Calculated properties

| crystal | symmetry | functional | remark | theoretical VBM–CBM gap [eV] | experiment |
|---|---|---|---|---|---|
| K$_{3}$Ca$_{2}$Mo$_{2}$O$_{8}$(AsO$_{4}$) | C2/c, No. 15 | r2SCAN | - | 3.64 | - |
| LiLuTi$_{2}$O$_{6}$ | Pnma, No. 62 | HSE06 | - | 4.61 | - |
| MgCrVF$_{6}$ | Pmn2$_{1}$, No. 31 | HSE06 | - | 3.42 | - |
| GaN | P42/mnm | DD-r²SCANH with spin-orbit coupling | - | 3.66 | GaN (wurtzite, P63mc): band gap = 3.4 eV (optical) |
| LaVN2 | I-42d | r2SCAN | - | 0.00 | - |
| In$_{2}$GeO$_{2}$N$_{2}$ | Imma, No. 74 | r²SCAN+rVV10 | - | 0.26 | - |
| TaMo3 | P4/nmm | r2SCAN | - | 0.00 | - |
| Cs$_{4}$Dy$_{3}$BiS$_{8}$ | R$\bar{3}$m, No. 166 | HSE06 | 4f levels left out | 2.94 | - |